| Crystal | Symmetry | Case | Functional | Remark | Result | experiment |
|---|---|---|---|---|---|---|
| Ba2TiSnO6 | P4/mmm | at 4 GPa | DFT (PBEsol) | - | lattice parameter a 5.680 Å; lattice parameter c 4.036 Å; calculated density 6.852 g/cc; average distance from each atom to its closest neighbor 2.150 Å; ⟨dNN⟩ (Ba site, 12-fold coordination) 2.845 Å | - |
| Bi₂SeTe₂ | - | 2D form | WC | doubtful | electron affinity (EA) 4.89 eV | - |
| ZrHf2TiS8 | C222 | +2% uniaxial strain along [001] | DFT (PBE) | - | distance from hafnium to the furthest atom in its first coordination sphere 2.534 Å; average transverse strain -0.828 % | - |
| ThS | Fm-3m | - | MS2 | - | average DOS within approximately ±0.2 eV of the Fermi level 0.598 states/eV per atom; mean Fermi speed 6.434 10⁵ m/s | - |
| TaSbO5 | Pm | - | PBEsol0 | - | calculated band gap 3.35 eV | - |
| GaIn₂O₆Sc | R3 | +2% uniaxial strain along [1-100], other dimensions held | SevenNet-l3i5+D3(BJ) (machine-learned potential) | - | ΔE vs. the undeformed cell 4.132 meV/atom; σ (uniaxial, tension positive) 5.488 GPa | - |
| TiHfCN | Cm | +0.75% uniaxial strain along [010] | DFT (PBEsol) | - | distance from titanium to the furthest atom in its first coordination sphere 2.245 Å; average transverse strain -0.159 % | - |
| ordered Hf₀.₅Zr₀.₅N | P4/mmm | - | DFT (PBEsol) | - | formation energy from the elements -1.97 eV/atom | - |
| SSb₂Te₂ | - | 2D form, +1.5% biaxial strain in its plane | PBE+D3 | doubtful | valence band maximum below the vacuum level 6.31 eV | - |
| Cd5HgTe6 | P-3m1 | - | DFT (PBE) | doubtful: it includes the strain energy of another functional's geometry | formation energy from the elements -0.22 eV/atom | - |
| TiWN | P3m1 | +1.5% uniaxial strain along [0001] | DFT (PBE) | - | average transverse strain -0.445 % | - |
| ordered WSe₁.₇₅Te₀.₂₅ | P3m1 | +1.5% biaxial strain in the (0001) plane | PBE+D3(BJ) | - | volume 20.9 A^3/atom | - |
| ordered Mg₀.₂₅Cd₀.₅Zn₀.₂₅S | P3m1 | -1.2% uniaxial strain along [11-20] | DFT (PBEsol) | - | wavenumber of the lowest-lying optical phonon at the Brillouin zone centre (negative if imaginary) 33.95 cm-1; average high-frequency dielectric constant 5.599; polarization-averaged long-wavelength refractive index 2.366 | - |
| 4H-silicon carbide | - | -1.5% biaxial strain in the (10-10) plane, other dimensions held | Vashishta (force field) | - | ΔE vs. the undeformed cell 7.814 meV/atom; ⟨σ∥⟩ (tension positive) -8.386 GPa | - |
| AlO₄ScZn | R3m | - | DFT (PBEsol) | without LO-TO splitting | highest-frequency Γ mode without LO–TO splitting 693 cm-1 | - |
| zinc-blende niobium mononitride | - | - | PET-OMat-S (machine-learned potential) | - | volume 13.7 A^3/atom | NbN (Fm-3m): volume 10.52 Å³/atom (diffraction) |
| MoNb | Cmmm | - | DFT (PBE) | - | DOS(EF) 0.610 states/eV per atom; mean Fermi speed 7.843 10⁵ m/s; polycrystalline shear modulus in the Voigt-Reuss-Hill approximation 73.84 GPa; aggregate Young's modulus Y (VRH) 198.8 GPa; polycrystalline Poisson's ratio ν (Hill average) 0.346; polycrystalline longitudinal sound velocity 5.796 km s⁻¹ | - |
| ordered Sr₀.₂₅Ca₀.₇₅O | C2/m | - | PBE+D3(BJ) | doubtful: it includes the strain energy of another functional's geometry | formation energy from the elements -3.00 eV/atom | - |
| Al₃As₂Sb | P3m1 | - | PET-MAD-S 1.6 (machine-learned potential) | - | formation energy from the elements -0.46 eV/atom | - |
| Co₄MnNi₃ | P-4m2 | - | MEAM (force field) | - | single-crystal elastic constant C44 94.16 GPa | - |
| Cr₃Li₄MgO₈ | R-3m | - | PBE+U | - | total magnetic moment per atom 0.50 μB/atom | - |
| CdGePAs | R3m | -2% uniaxial strain along [0001] | PET-OMAD-S (machine-learned potential) | - | ΔE vs. the undeformed cell 2.387 meV/atom; σ (uniaxial, tension positive) -1.563 GPa | - |
| Au₂CoCu | C2/m | - | revPBE | - | total magnetic moment per atom 0.43 μB/atom | - |
| Ge₃PtS₇Zr | I4mm | - | DFT (r2SCAN) | doubtful: the average over energy may be far from the value at the Fermi level itself, and can even change the other way | average DOS within approximately ±0.4 eV of the Fermi level 0.214 states/eV per atom | - |
| AsFe₂MnO₆ | R3 | - | DFT (r2SCAN) | - | calculated Eg sampled on the k-grid (possibly larger than the full-zone gap, set to 0 when less than 0.1 eV) 0.00 eV | - |
| ordered Sn₀.₂Si₀.₃Ge₀.₅ | Imm2 | +1% biaxial strain in the (001) plane | DFT (PBE) | - | volume 25.1 A^3/atom | - |
| Ge₃LaRh | I4mm | +2.4% biaxial strain in the (110) plane | DFT (PBEsol) | - | calculated band gap 0.00 eV | unstrained Ge3LaRh (I4mm): band gap 0 eV (a metal, no gap) |
| VWC2 | Pmm2 | - | DFT (r2SCAN) | - | average DOS within approximately ±0.2 eV of the Fermi level 0.716 states/eV per atom; mean Fermi speed 2.997 10⁵ m/s | - |
| F₄MnO₁₂V₇ | Amm2 | - | PBE+U | - | formation energy from the elements -2.62 eV/atom | - |
| ordered Al₀.₂Ga₀.₈P₀.₆As₀.₄ | R3m | - | DFT (r2SCAN) | doubtful: it includes the strain energy of another functional's geometry | formation energy from the elements -0.53 eV/atom | - |
| CuNi | P4/nmm | - | PET-OMat-S (machine-learned potential) | - | formation energy from the elements 0.01 eV/atom | - |
| Cu3Au-type Ni₃Pt | - | - | DFT (r2SCAN) | - | average DOS within approximately ±0.2 eV of the Fermi level 1.201 states/eV per atom; degree of spin polarisation around EF -75.33 %; maximum local spin moment 0.900 μB | - |